First-principles data

Within r²SCAN, GeO2 (Pbca) (temperature: 300) is found to have a LTC in the direction of easiest heat flow at room temperature from the phonon Boltzmann equation at the r2SCAN level of 22.59 W/mK, a lattice contribution to the thermal conductivity at room temperature (directional average, single isotope per element, r2SCAN + BTE) of 22.84 W/mK, a four-phonon contribution to the total scattering rate of heat-carrying phonons at room temperature (BTE, r2SCAN) of 1.9 %, a thermal-conductivity-weighted median phonon mean free path at room temperature from r2SCAN BTE calculations of 74.8 nm, a r2SCAN-BTE κl ∥ a at room temperature of 21.50 W/mK and a r2SCAN lattice thermal conductivity κL in the b direction at room temperature from the phonon Boltzmann equation of 22.36 W/mK. As measured, GeO2 (P42/mnm) has a thermal conductivity of 52.9 W/(m K) (film, 1100 nm, along c, 300 K, time-domain thermoreflectance).
Within Boltzmann equation in PET-MAD, on a structure that the potential relaxed and DFT didn't, CoIrAs₆ (C2/m) (temperature: 300, grain: 50) is found to have a mean phonon thermal conductivity κph at room temperature and 50 nm grain size from the Boltzmann transport equation with a machine-learned interatomic potential of 5.09 W/mK.
β-AgI was studied in PBEsol, with the gap widened to HSE06's, where its optical dielectric constant ε∞ with the gap opened to match HSE06 equals 4.5 and its static permittivity εs (HSE06-corrected band gap) equals 6.5.
SrO2 (Pa-3) was studied in HSE06, where its calculated smallest direct gap equals 5.18 eV.